RbGd2CuSe4 (Cmcm): theory against experiment

Volume: calculated: PBE+U 27.51 Å³/atom; r²SCAN+rVV10 26.44 Å³/atom; GGA-PBE 27.43 Å³/atom; r²SCAN 26.94 Å³/atom | experiment: 26.63 Å³/atom (diffraction)